Ta2Nb4Se15 (Cm); PBEsol; cell volume per atom 25.9 Å³ per atom
HfTa2Nb4N7 (Cm), biaxially strained by +0.5% in the (001) plane; PBE; cell volume per atom 11.0 Å³ per atom
Zn5HgTe6 (P3m1); MACE-MPA-0 (machine-learned potential); cell volume per atom 31.0 Å³ per atom
Zn3InAlO6 (R3m), biaxially strained by +1% in the (0001) plane; PBE; cell volume per atom 12.1 Å³ per atom
LiMnPO4 (P-421m); PBEsol (remark: not the ground state); cell volume per atom 12.5 Å³ per atom; vs experimental value: LiMnPO4 (Pnma): volume 10.81 Å³/atom (diffraction)
Cd2ZnS3 (P3m1); PET-OMAD-S (machine-learned potential); cell volume per atom 22.8 Å³ per atom
MgZnO2 (Cm); SevenNet-0 (machine-learned potential); cell volume per atom 12.3 Å³ per atom
NaAgNb2O6 (R3); SevenNet-0 (machine-learned potential); cell volume per atom 12.7 Å³ per atom
Ba4MgZnAs4 (I222), biaxially strained by -1.5% in the (001) plane; PBE; cell volume per atom 31.4 Å³ per atom
WMo3Te8 (Imm2), at p = 1.5 GPa; optB88-vdW; cell volume per atom 26.2 Å³ per atom
GaSn (Imm2); SevenNet-0 (machine-learned potential); cell volume per atom 24.1 Å³ per atom
Mn3Ir3Sn2 (P4mm); PBE; cell volume per atom 15.8 Å³ per atom
MnP-type CrP (Pnma), biaxially strained by -0.75% in the (001) plane; LDA; cell volume per atom 11.4 Å³ per atom; vs experimental value: unstrained CrP (Pnma): volume 12.47 Å³/atom (diffraction)
KNiAsO4 (R-3); PBE+U; cell volume per atom 15.3 Å³ per atom
CsTlIF2 (Imm2); PBEsol; cell volume per atom 28.7 Å³ per atom
HfTiN (Cmmm), -1% uniaxial strain along [100]; PBEsol; cell volume per atom 13.4 Å³ per atom
MgGeZnO3 (P3m1); PBEsol; cell volume per atom 13.1 Å³ per atom
Zn2SSe (P3m1), -0.75% [11-20] uniaxial strain; Stillinger-Weber (force field); cell volume per atom 21.4 Å³ per atom
Cs3Rb2Br2I3 (I4/mmm), +1.6% uniaxial strain along [001]; PBEsol; cell volume per atom 50.1 Å³ per atom
GeSi2N4 (Cc), biaxially strained by -0.75% in the (001) plane; GFN1-xTB (tight binding); cell volume per atom 10.8 Å³ per atom
CaAgAs (P63/mmc); PET-MAD-S 1.6 (machine-learned potential); cell volume per atom 22.4 Å³ per atom; vs experimental value: CaAgAs (P-62m): volume 21.32 Å³/atom (diffraction)
hexagonal GaS, biaxially strained by +3% in the (0001) plane; PET-MAD-S 1.6+D3(BJ) (machine-learned potential); cell volume per atom 22.3 Å³ per atom; vs experimental value: unstrained GaS (P63/mmc): volume 21.57 Å³/atom (diffraction)
BaSb2Fe2O7 (R32); PBE+U; cell volume per atom 19.2 Å³ per atom
HgMg2SeTe2 (I-4m2); PBE; cell volume per atom 32.5 Å³ per atom